Simulation summary

| Crystal | Symmetry | System | Theory | Remark | Result | observed |
|---|---|---|---|---|---|---|
| LuWN$_3$ | Pbcn, orthorhombic | - | HSE06 | - | calculated minimum direct band gap 3.20 eV; calculated energy gap including spin-orbit interaction 3.10 eV | - |
| CaSnSeS | R3m, rhombohedral | (11$\bar{2}$0)-oriented surface | r2SCAN+rVV10 | - | surface energy γ 0.7 J/m^2 | - |
| KGe$_3$As$_3$ | C2/m, monoclinic | - | HSE06 | - | calculated VBM–CBM gap 1.4 eV | - |
| LiSrLa$_3$ZnSb$_2$O$_{12}$ | P2$_1$, monoclinic | (100)-oriented surface | r²SCAN | - | surface energy γ 1.2 J/m^2 | - |
| barium iron tantalate (Ba$_2$FeTaO$_6$) | Fm$\bar{3}$m, cubic | (111)-oriented surface | r2SCAN+U | - | surface energy γ 1.4 J/m^2 | - |
| MgAu2SiS4 | I-42m | - | r2SCAN+rVV10 | - | formation enthalpy -0.6 eV/atom | - |
| CuHg2AlTe4 | Pmn21 | (010) surface | r2SCAN+rVV10 | - | surface energy γ 0.3 J/m^2 | - |
| NiAs-type AuSn | - | - | r2SCAN+rVV10 | - | average volume per atom 23 Å³ per atom | volume 22.35 Å³/atom (diffraction) |
| SrZn$_2$ | Imma, orthorhombic | - | r²SCAN | - | average volume per atom 23 Å³ per atom | volume 24.28 Å³/atom (diffraction) |
| Y2ZnGa2O7 | Pnnm | (010) surface | r²SCAN | with the H2O split | ΔE$_{ads}$ of H$_2$O -0.88 eV | - |
| Sc9V6C14 | C2/m | - | r²SCAN | - | formation enthalpy -0.6 eV/atom | - |
| antimony trioxide (Sb$_2$O$_3$) | P2$_1$/c, monoclinic | substitutional F impurity at the O site | r2SCAN+rVV10, against HSE06's band edges | - | dopant donor ionisation energy from the conduction-band edge 1.06 eV; acceptor transition level relative to the valence band maximum 2.88 eV; deepest defect level measured from the nearest band edge 1.06 eV | - |
| CuAsTe | P213 | - | r²SCAN | - | formation enthalpy 0.1 eV/atom | - |
| ScTiSb | P6$_3$/mmc, hexagonal | - | r2SCAN+rVV10 | - | G-modulus 17 GPa; Young's modulus (Y) 48 GPa | - |
| Pd$_6$Hg$_2$Sb | Cmmm, orthorhombic | - | r²SCAN | - | magnetization M 0.0 μ_B/atom | - |
| Sr$_3$Te$_2$S | P$\bar{3}$m1, trigonal | - | the study of doping limits (r2SCAN+rVV10, against HSE06's band edges) | - | E$_{pin}$(p-type) − E$_{VBM}$ -0.47 eV; CBM energy minus n-type Fermi-level pinning energy -1.31 eV; max(n-type doping limit below CBM, p-type doping limit above VBM) -0.47 eV | - |
| Mn$_5$Sc$_2$O$_8$ | Cmmm, orthorhombic | - | HSE06 | - | calculated minimum direct band gap 4.00 eV; D$_{calc}$ 4.72 g/cm³; E$_{compound}$ − E$_{competing}$ phases 81 meV atom⁻¹ | - |
| silver (Ag) | P4$_1$32, cubic | - | r2SCAN+rVV10 | - | D$_{calc}$ 10.28 g/cm³; E$_{compound}$ − E$_{competing}$ phases 59 meV atom⁻¹; E$_{coh}$ 3.11 eV/atom; density of states at the Fermi level 0.29 per eV per atom | Ag (Fm-3m): cohesive energy 3 eV per atom (sublimation energy); Ag (phase not stated): density 10.5 g/cm³ (293 K, cubic) |
| Dy$_2$CF$_2$ | R$\bar{3}$m, rhombohedral | - | r2SCAN+rVV10 | - | D$_{calc}$ 8.05 g/cm³; E$_{compound}$ − E$_{competing}$ phases 96 meV atom⁻¹ | - |
| NaY$_3$N$_3$ | P4/mmm, tetragonal | - | r²SCAN | the magnetic order is undecided | max. atomic moment 0.05 μB; magnetization 0.07 T; absolute value of the spin polarization at E$_F$ 15 % | - |
| MnGa$_{14}$SnAs$_{16}$ | I$\bar{4}$2m, tetragonal | - | r²SCAN | - | average volume per atom 23 Å³ per atom | - |
| In2Te | P-3m1 | (01-11) surface | r2SCAN+rVV10 | - | vacuum work function 3.8 eV | - |
| Cu$_{12}$Al$_{13}$Ge$_3$O$_{31}$(OH) | Pm, monoclinic | - | r2SCAN+U+rVV10 | - | magnetization M 0.0 μ_B/atom | - |
| Li2CdSiS4 | Pmn21 | - | r²SCAN | - | average volume per atom 21 Å³ per atom | - |
| GeSb$_6$Te | Pm, monoclinic | - | r2SCAN+rVV10 | - | calculated VBM–CBM gap 0.0 eV | - |
| Lu$_2$C | Fd$\bar{3}$m, cubic | - | r2SCAN+D4 | - | formation enthalpy -0.5 eV/atom | - |
| Ta$_{22}$TlGa$_5$SnC$_{16}$ | R3m, rhombohedral | - | r²SCAN | - | D$_{calc}$ 13.50 g/cm³; E$_{compound}$ − E$_{competing}$ phases 27 meV atom⁻¹; E$_{coh}$ 7.64 eV/atom; density of states at the Fermi level 0.28 per eV per atom | - |
| W$_3$TcC$_4$ | P$\bar{6}$m2, hexagonal | dilute Cu impurity | r²SCAN | - | solution energy of Cu 3.33 eV; ΔH$_{sol}$(Cu) at saturation 3.33 eV; relaxation volume of the Cu solute 0.2 Å^3; change in heat of solution ΔH$_{sol}$ on going from the elemental reference to saturation 0.00 eV | - |
| Zn$_2$InGa$_2$As$_3$Te$_2$ | C2, monoclinic | - | r2SCAN+rVV10 | - | calculated minimum direct band gap 0.99 eV | - |
| Y$_2$W$_5$O$_2$ | I4/mmm, tetragonal | (109)-oriented surface | r2SCAN+rVV10 | - | surface energy γ 2.8 J/m^2 | - |
| LaNiGe$_3$ | I4mm, tetragonal | (112)-oriented surface, spin polarisation off | r²SCAN | - | surface energy γ 0.9 J/m^2 | - |
| K$_2$Sr$_2$Te$_3$ | R$\bar{3}$m, rhombohedral | - | vdW-DF-cx | - | calculated minimum direct band gap 2.21 eV | - |